DFT results

crystal & space group & case & functional & result & measured \\
\hline
InGaNSb (11-20) & P3m1 & 7.8 Å slab & DFT (PBEsol) & mean distance to the nearest neighbour 2.132 Å; distance between the film's outermost nuclei 7.335 Å; shortest distance between two atoms 1.848 Å & - \\
YIn3N4 & Pmmm & - & DFT (PBEsol) & density of states within about 0.4 eV of the Fermi level 0.030 states/eV per atom & - \\
ordered Zr0.5Ti0.5Si2 & Amm2 & - & DFT (PBEsol) & density of states within about 0.2 eV of the Fermi level 0.230 states/eV per atom & - \\
BN & P-6m2 & ultrathin sheet, 1-layer & rev-vdW-DF2 & electron affinity 1.60 eV & BN (cubic, F-43m): electron affinity = -0.3 eV \\
LiInAg6O4 & R-3m & - & DFT (PBEsol) & energy of formation -0.32 eV per atom & - \\
orthorhombic GeSe & - & ultrathin sheet, number of layers: 2 & RPBE & theoretical smallest direct gap 1.008 eV & GeSe (Pnma): smallest direct gap = 1.52 eV (nanostructure, 4 layers, diffuse reflectance) \\
Li2NbBiO6 & R3 & - & DFT (PBE) & theoretical widest gap near the Fermi level 2.009 eV; theoretical gap between filled and empty levels 1.645 eV & - \\
LaYAl2O6 & Imm2 & - & DFT (PBE) & lattice constant a 5.341 Å; lattice constant b 7.552 Å; lattice constant c 5.358 Å & - \\